Simulation summary

1. trigonal Sn2Si3C4Ge (P3m1, trigonal), P_C defect (next to 3 Si and 1 Sn), 1 in every 16 substituted: PBE+D3 (remark: doubtful: it includes the strain energy of another functional's geometry) energy of substitution -0.8 eV
2. tetragonal Ti2NbN3 (I4/mmm, tetragonal), (001)-oriented surface, film thickness 12.8 Å: PBEsol surface energy 1.6 J/m²
3. monoclinic SnGe2SiO8 (C2/m, monoclinic), neutral V_O defect (next to 2 Ge and 1 Si), 36 atoms per supercell: HSE06@PBE theoretical width of the largest electronic gap close to E_F 2.992 eV, theoretical E_gap (HOMO-LUMO) 2.992 eV
4. LaOs4As12 (Im-3), neutral Os-on-As antisite, 34-atom cell, from the pure elements: PET-MAD-S 1.6 (machine-learned potential) ΔE_f 2.5 eV
5. FeSbS (P21/c), (010) surface, 11.7 Å film: PBEsol (remark: doubtful) surface energy 1.2 J/m²
6. rhombohedral Al2AsSb (R3m, rhombohedral), neutral V_Sb defect, 28 atoms per supercell: PBE total spin magnetic moment of the cell 0.917 Bohr magnetons, maximum local spin moment 0.046 Bohr magnetons
7. monoclinic Zn2Al3 (C2/m, monoclinic): PBEsol N(E) within ~0.4 eV of E_F 0.345 states/eV per atom
8. monoclinic W3MoSi8 (P2/m, monoclinic), Al_Si defect (site 4 of 4), 1 in every 16 substituted: r2SCAN+rVV10 (remark: doubtful: it includes the strain energy of another functional's geometry) energy of substitution 0.1 eV
9. α-Sr2CrO4, (001)-oriented surface, film thickness 12.5 Å: SevenNet-l3i5 (machine-learned potential) surface energy 0.5 J/m²
10. monoclinic K2CaC2O6 (C2/m, monoclinic), neutral V_O defect, 33 atoms per supercell: HSE06@PBE theoretical width of the largest electronic gap close to E_F 4.741 eV, theoretical E_gap (HOMO-LUMO) 4.741 eV
11. triclinic WTi5C6 (P-1, triclinic), Cl_C defect (next to 4 Ti and 2 W), 1 in every 18 substituted: PBE N(E) within ~0.4 eV of E_F 0.266 states/eV per atom
12. L12 PdAu3, (111)-oriented surface, film thickness 4.7 Å: vdW-DF2 (remark: doubtful: the reference from which the result counts may be unsound) surface energy 0.9 J/m²
13. Nb2CP MAX phase, Ta_Nb defect, 1 in every 16 substituted: PET-OMat-S (machine-learned potential) energy of substitution 0.0 eV
14. rhombohedral ZrVC2 (R-3m, rhombohedral), (10-10)-oriented surface, film thickness 4.5 Å: PBE vacuum work function 3.4 eV
15. cubic ruthenium aluminide (RuAl) (P213, cubic): PET-OMat-S (machine-learned potential) atomic volume 14 Å³/atom; vs experimental value: RuAl (Pm-3m): volume = 13.39 Å³/atom (diffraction)
16. hexagonal TbYGa4 (P6/mmm, hexagonal), neutral Y_Tb defect, 24 atoms per supercell: r2SCAN total spin magnetic moment of the cell 18.24 Bohr magnetons, maximum local spin moment 6.030 Bohr magnetons
17. Sn4GeS3Te2 (R3m): PBE (remark: doubtful: the gap is so narrow that the bands may be crossed or inverted) theoretical bandgap energy 0.1 eV
18. orthorhombic SnGeO4 (Pnc2, orthorhombic), neutral V_O defect (next to 1 Ge and 2 Sn), 24 atoms per supercell: HSE06@PBE theoretical width of the largest electronic gap close to E_F 1.939 eV, theoretical E_gap (HOMO-LUMO) 1.939 eV
19. trigonal LiCuClBr (P3m1, trigonal), (11-20)-oriented surface, film thickness 7.8 Å: r2SCAN surface energy 0.1 J/m²
20. orthorhombic TaNb3As2Sb2 (Pmm2, orthorhombic): PET-OMat-S (machine-learned potential) ΔH_f -0.3 eV/atom
21. rhombohedral NaLiTa2O6 (R3, rhombohedral): PBE (remark: doubtful) conduction-band effective mass 0.90 m_e
22. tetragonal HfTi2N3 (I4/mmm, tetragonal), neutral V_N defect (next to 4 Hf and 2 Ti), 30 atoms per supercell: optB88-vdW N(E) within ~0.4 eV of E_F 0.406 states/eV per atom
23. monoclinic Ga3As2Sb (C2, monoclinic), (100)-oriented surface, film thickness 12.4 Å: PBEsol conduction band minimum below the vacuum level 4.1 eV
24. beta-mercury, (001)-oriented surface, film thickness 13.3 Å: LDA (remark: doubtful: it includes the strain energy of another functional's geometry) surface energy 0.5 J/m²
25. rhombohedral IGZO (InGaZnO4) (R3m, rhombohedral), P_O defect (next to 1 Ga and 3 In), 1 in every 16 substituted: PBEsol total spin magnetic moment of the cell 0.999 Bohr magnetons, maximum local spin moment 0.438 Bohr magnetons
26. AlPO4 (P21), (001) surface, 4.5 Å film: HSE06 conduction band minimum below the vacuum level 2.2 eV
27. C15 SrPt2, neutral H_i defect, 24 atoms per supercell: PBEsol N(E) within ~0.4 eV of E_F 0.537 states/eV per atom
28. rhombohedral MnZnTe2 (R3m, rhombohedral), neutral V_Te defect (next to 3 Mn and 1 Zn), 28-atom supercell, referenced to the pure elements: MACE-MPA-0 (machine-learned potential) (remark: not the ground state) ΔE_f 3.6 eV
29. skippenite (Bi2Se2Te) (R-3m, rhombohedral), two-dimensional crystal, number of layers: 3: PBE+D3(BJ) conduction band minimum below the vacuum level 4.8 eV
30. spinel zinc gallate, neutral V_Zn defect, 28 atoms per supercell: r2SCAN total spin magnetic moment of the cell 2 Bohr magnetons, maximum local spin moment 0.423 Bohr magnetons
31. B20 PtAl (P213, cubic), neutral N_i defect, 32-atom supercell, referenced to the pure elements: r2SCAN (remark: doubtful: it includes the strain energy of another functional's geometry) ΔE_f 2.4 eV
32. TiSnS4 (P2/m): PBE+D3(BJ) atomic volume 20 Å³/atom